Simulation summary

antiperovskite Sc3InN
functional: WC
mean atomic volume: 17.2 Å3/atom
experiment: volume = 17.60 Å³/atom (diffraction)

NbW3Al4 (space group Pm, no. 6)
functional: r²SCAN+rVV10
mean atomic volume: 15.5 Å3/atom

TaVSn (space group Imma, no. 74)
functional: DFT (r2SCAN)
mean atomic volume: 17.4 Å3/atom

ScMnNiPt (space group F-43m, no. 216)
functional: MS2
mean atomic volume: 15.1 Å3/atom

In2GaAlP4 (space group R3m, no. 160)
functional: DFT (PBEsol)
mean atomic volume: 22.8 Å3/atom

SrGe4Se2S3 (space group Immm, no. 71)
functional: PET-OMAD-S (machine-learned potential)
mean atomic volume: 21.7 Å3/atom

Ge3Si (space group P-4m2, no. 115), at 8 GPa
functional: PET-MAD-S 1.6+D3(BJ) (machine-learned potential)
mean atomic volume: 20.0 Å3/atom

MgHgO2 (space group R-3m, no. 166), at 4 GPa
functional: hybrid DFT (HSE06)
mean atomic volume: 13.0 Å3/atom

HfTaB4 (space group Immm, no. 71)
functional: DFT (PBEsol)
mean atomic volume: 9.3 Å3/atom

Ba2Cu3O5 (space group Cmmm)
functional: DFT (r2SCAN)
mean atomic volume: 14.9 Å3/atom

AlBN2 (space group P3m1), at 2.5 GPa
functional: DFT (PBEsol)
mean atomic volume: 8.1 Å3/atom

Mg2Cd2ZnSe5 (space group Imm2, no. 44)
functional: DFT (PBEsol)
mean atomic volume: 26.1 Å3/atom